First-principles data

We ran DFT-HSE06 on ErAu2Sn [I4/mmm] and found that its net magnetic moment is 0.76 μB/atom.
We ran DFT (LDA) on HfVS₂Te₂ [#10] and found that its net magnetic moment is 0.19 μB/atom.
We ran DFT-r2SCAN on the (1 0 0) facet of Zn₂Cr₃O₈ [#12] (slab thickness = 9.5 Å) and found that its net magnetic moment is 0.46 μB/atom.
When a (001) film of MnAl2Ge (about 8 Å thick (on the ordered crystal's own axes), with Ga for the outermost Al) is calculated with BEEF-vdW, the net magnetic moment is 0.58 μB/atom.
When MnB₃ [#12] is calculated with DFT-r2SCAN, the net magnetic moment is 0.38 μB/atom.
When an atomically thin sheet of HfVS₂Se₂ [#12] (2 layers thick) is calculated with HISS, the net magnetic moment is 0.18 μB/atom.
When the (0 1 0) facet of FePt₃Ga [#15] (slab thickness = 14.5 Å) is calculated with DFT-r2SCAN, the net magnetic moment is 0.79 μB/atom.
We ran DFT-r2SCAN on LaCeCuO4 [Cmcm] and found that its net magnetic moment is 0.08 μB/atom.
When the (0 0 1) facet of NbV₂Ga₂ [#12] (slab thickness = 4.8 Å) is calculated with DFT-HSE06, the net magnetic moment is 0.78 μB/atom.
We ran DFT-r2SCAN on the (110) surface of FeCoNi [P4/mmm] (5.2 Å film) and found that its net magnetic moment is 1.87 μB/atom.
When AgSnCrSe₃ [#63] is calculated with DFT-HSE06, the net magnetic moment is 0.50 μB/atom.
When GdCd₃ [#194] is calculated with DFT-PBEsol, the net magnetic moment is 1.82 μB/atom.
We ran vdW-DF-C09 on the (0 0 1) facet of Fe₄Pt₃Pd₂ [#12] (slab thickness = 15.3 Å) and found that its net magnetic moment is 1.58 μB/atom.
When the (1 0 0) facet of CoPtNi₂ [#119] (slab thickness = 3.6 Å) is calculated with DFT-r2SCAN, the net magnetic moment is 1.05 μB/atom.
When the (11-20) facet of FrCrSe₂ [#160] (slab thickness = 7.7 Å) is calculated with DFT-r2SCAN, the net magnetic moment is 0.75 μB/atom.
We ran SOGGA on Rh2NiGe [Fm-3m] and found that its net magnetic moment is 0.25 μB/atom. When it is measured, the saturation moment per atom is 0.1425 μB (4.2 K, magnetization).